Computed values

In$_2$Mg$_3$S$_6$ [R3, rhombohedral]; r2SCAN+rVV10; crystal density: 3.07 g cm⁻³; E$_{hull}$ (compound itself excluded from the hull): 78 meV/atom; cohesive energy of the solid: 3.87 eV per atom
SnPb$_4$TeS$_4$ [R3m, rhombohedral]; hybrid DFT (HSE06); calculated minimum direct band gap: 0.71 eV
WGe2 [I4/mmm], (103) surface; DFT (r2SCAN); vacuum work function: 4.45 eV
Sn$_2$TeS$_2$ [Ama2, orthorhombic]; r2SCAN+rVV10 (remark: without scattering by electrons; metallic, and in good metals electrons carry most of the heat; the lattice part leaves out scattering by electrons, so may be too high); a-axis lattice thermal conductivity at room temperature (r2SCAN, phonon BTE): 0.86 W/m·K; lattice thermal cond. κ$_{latt}$ ∥ b (T = 300 K, r2SCAN, Boltzmann eq.): 0.48 W/m·K; c-axis κ$_{lat}$ at room temperature from first-principles Boltzmann transport (r²SCAN): 0.51 W/m·K; Tr(κ$_L$)/3 of the isotopically pure material at room temperature (BTE, r2SCAN functional): 0.62 W/m·K; largest eigenvalue of κ$_{lat}$ (r2SCAN, phonon BTE, T = 300 K): 0.86 W/m·K
IrCaSr$_3$O$_6$ [R$\bar{3}$c, rhombohedral]; DFT (r2SCAN); ΔH$_f$: -2.59 eV per atom
double perovskite IrZnLa$_2$O$_6$; DFT (r2SCAN); crystal density: 8.32 g cm⁻³; E$_{hull}$ (compound itself excluded from the hull): 12 meV/atom; cohesive energy of the solid: 5.83 eV per atom
HfCuKS$_3$ [Cmcm, orthorhombic]; DFT (r2SCAN); ΔH$_f$: -1.48 eV per atom
tetragonal SiS$_2$; B3LYP; ΔH$_f$: -0.69 eV per atom [experimental value: SiS2 (Ibam): formation enthalpy = -250 kJ/mol (298 K, thermochemical tables)]